Simulation summary

compound	space group	system	method	remark	maximum zone-center phonon frequency (no LO-TO splitting) [1/cm]	lab value
Al$_{4}$In$_{2}$P$_{3}$Sb$_{3}$	P3m1	-	DFT-PBEsol	without LO-TO splitting	431	-
VAgGe	P4/nmm	-	SevenNet-l3i5 (machine-learned potential)	without LO-TO splitting	281	-
Mg2SiO4	Fd-3m	-	DFT-PBEsol	without LO-TO splitting	810	highest zone-centre phonon 834 cm⁻¹ (Raman)
AuBa$_{4}$	Pm$\bar{3}$m	-	vdW-DF-C09	without LO-TO splitting	134	-
Ca4Al6O13	I-43m	-	DFT-HSE06	without LO-TO splitting	869	-
ZrSc$_{2}$S$_{4}$	Cmmm	-	DFT-PBEsol	without LO-TO splitting	349	-
ZnAu$_{2}$TiLa	I$\bar{4}$m2	-	DFT-r2SCAN	without LO-TO splitting	213	-
AuRaSeF	P4/nmm	under biaxial strain of -1% in the (110) plane	DFT-HSE06	without LO-TO splitting	245	-
ZnSeF	C2	under biaxial strain of +2.4% in the (001) plane	MACE-MPA-0+D3(BJ) (machine-learned potential)	without LO-TO splitting	430	-
YRbSTe	R3m	in the unit cell of CsYSTe	PET-MAD-S 1.6 (machine-learned potential)	without LO-TO splitting	234	-
Hf2Si3C4Ge	R3m	at 6 GPa	PET-OMat-S (machine-learned potential)	without LO-TO splitting	817	-
HgCN$_{2}$	I$\bar{4}$2d	-	DFT-PBEsol	without LO-TO splitting	2029	-
GaRu$_{2}$Cr	Fm$\bar{3}$m	in the unit cell of CrMn$_{2}$Ga	AM05	without LO-TO splitting	311	-
Al$_{5}$C$_{3}$N	P6$_{3}$mc	uniaxially strained by +0.5% along [11$\bar{2}$0]	DFT-r2SCAN	without LO-TO splitting	894	unstrained Al5C3N (P63mc): highest zone-centre phonon 855 cm⁻¹ (powder, Raman backscattering)
SiGe	P63mc	-	DFT-r2SCAN	without LO-TO splitting	416	Si0.5Ge0.5 (diamond-type random alloy, Fd-3m): highest zone-centre phonon 490 cm⁻¹ (film, 300 K, Raman scattering)
RhAlF$_{6}$	R$\bar{3}$	uniaxially strained by -3% along [1$\bar{1}$00]	DFT-PBEsol	without LO-TO splitting	644	-
BaGe$_{2}$F$_{6}$	Immm	-	PET-MAD-S 1.6 (machine-learned potential)	without LO-TO splitting	412	-
Zn$_{2}$Ba$_{3}$	P$\bar{3}$m1	-	DFT-PBEsol	without LO-TO splitting	107	-
Co$_{5}$Nb	P$\bar{6}$2m	in the unit cell of MnCo$_{5}$	PET-OMat-S (machine-learned potential)	without LO-TO splitting	315	-
cubic Fe$_{3}$O$_{4}$	-	uniaxially strained by -1.5% along [001]	DFT-r2SCAN	without LO-TO splitting	622	unstrained Fe3O4 (cubic inverse spinel, Fd-3m): highest zone-centre phonon 668 cm⁻¹ (single crystal, Raman spectroscopy)
Li2BeSiTe4	I-4	-	r2SCAN+D3(BJ)-ATM	without LO-TO splitting	445	-
Ga2AlN3	I-4m2	at 5 GPa	DFT-PBEsol	without LO-TO splitting	754	-
SrCO3	R3m	-	HSE12s	without LO-TO splitting	1525	SrCO3 (Pnma): highest zone-centre phonon 1546 cm⁻¹ (298 K, Raman spectroscopy)
Li$_{3}$BN$_{2}$	P4$_{2}$/mnm	under 15 GPa pressure	SOGGA	without LO-TO splitting	1798	-
PdV$_{5}$	Cmmm	uniaxially strained by -2.25% along [001]	DFT-PBEsol	without LO-TO splitting	294	-
In$_{6}$N$_{2}$P$_{3}$As	P3m1	-	DFT-r2SCAN	without LO-TO splitting	520	-
Al$_{3}$InN$_{3}$Sb	Pm	-	DFT-PBEsol	without LO-TO splitting	746	-
tetragonal MgLi2SiTe4	I-42m	+1% axial strain in the [100] direction	DFT-r2SCAN	without LO-TO splitting	381	-
GaTl$_{2}$NaF$_{6}$	P$\bar{3}$m1	-	PET-MAD-S 1.6 (machine-learned potential)	without LO-TO splitting	508	-
Mo$_{5}$Ta$_{3}$	P4mm	-	PET-MAD-S 1.6 (machine-learned potential)	without LO-TO splitting	237	-
normal spinel Al$_{2}$MgO$_{4}$	-	uniaxial [111] strain of +2.4%, laterally clamped	r2SCAN+D3(BJ)	without LO-TO splitting	758	unstrained Al2MgO4 (cubic spinel, Fd-3m): highest zone-centre phonon 768 cm⁻¹ (single crystal, confocal Raman)
HgGa7	Fm-3m	-	PET-OMat-S (machine-learned potential)	without LO-TO splitting	129	-